Benchmark for CuAs7PS7Br (P21/c)

### Volume
| source | value | notes |
|---|---|---|
| r2SCAN+rVV10 | 25.92 Å³/atom | calculated |
| expt. | 25.70 Å³/atom | 123 K, diffraction |